How well do first-principles methods describe C4H10Cl2FeN2 (C2/c)?

### Volume
| source | value | notes |
|---|---|---|
| r2SCAN+rVV10 | 10.02 Å³/atom | calculated |
| lab | 10.31 Å³/atom | 173 K, diffraction |